First-principles data

Compound	Space group	Functional	Volume [Å³/atom]	experiment
AlSe	R3m	r2SCAN+rVV10	25.0	-
Ca$_6$AgIn$_2$	P4$_2$/mnm	r2SCAN meta-GGA	31.4	-
C8H12I2	C2/c	r2SCAN+rVV10	11.6	volume 12.20 Å³/atom (143 K, diffraction)
HgRu$_2$O$_6$	P-31m	r2SCAN meta-GGA	12.4	-
CsAgPb$_2$Br$_6$	R3	r2SCAN+rVV10	35.8	-
Tl$_5$NpS$_5$	P-1	r2SCAN+rVV10	28.1	-
Rh$_3$Ga$_2$Al$_2$	R-3m	r2SCAN meta-GGA	14.7	-
AcBr$_2$F	R3m	r2SCAN+rVV10	28.8	-
BaAuTeF	P4/nmm	r2SCAN+rVV10	23.9	-
Rb$_3$K$_3$PbBr$_8$	R-3m	r2SCAN+rVV10	39.5	-
Hf$_3$PdAl$_3$	Cmcm	r2SCAN meta-GGA	18.2	-
Rb$_2$LiSrBr$_5$	Cmc2$_1$	r2SCAN+rVV10	33.5	-
Mg3Ag12Al	P4/mmm	r2SCAN meta-GGA	17.3	-
MgFeW2N4	P21/m	r2SCAN meta-GGA	9.9	-
Zr$_2$NbAl	Cmcm	r2SCAN meta-GGA	19.8	-
AgSeO4	P21/c	r2SCAN+rVV10	12.8	-
La$_6$SiSe$_2$S$_3$	C2/m	r2SCAN+rVV10	27.1	-
SnSb$_4$Te$_7$	P2$_1$/m	r2SCAN+rVV10	34.1	-
TiMnRhPt	F-43m	r2SCAN meta-GGA	14.9	-
YAu4Zn2	I4/mmm	r2SCAN meta-GGA	18.1	-
Y3AuTe2	Fddd	r2SCAN+rVV10	28.2	-
BaSrTe$_4$	P4/nbm	r2SCAN+rVV10	36.5	-
La2CuZn4Ga3	P-4m2	r2SCAN meta-GGA	19.2	-
C28H32N6	P-1	r2SCAN+rVV10	9.0	-